First-principles data

GFN1-xTB (tight binding) predicts that ordered CoGe₀.₂₅Si₀.₇₅ (R3, #146) ((0001)-plane biaxial strain: +0.5%) has a volume of 11.6 Å³ per atom.
LDA predicts that Be₂PbGe₂ (P4/nmm, #129) (+4.5% uniaxial deformation along [100]) has a volume of 16.4 Å³ per atom.
Experiment gives NaI (Fm-3m) a volume of 33.90 Å³/atom (diffraction). PW91 gives NaI (Fm-3m, #225) a volume of 34.8 Å³ per atom.
When unstrained MnLi2O2 (P-3m1) is measured, the volume is 9.38 Å³/atom (diffraction). PBEsol predicts that 1T-MnLi₂O₂ (+0.5% uniaxial deformation along [0001]) has a volume of 9.1 Å³ per atom.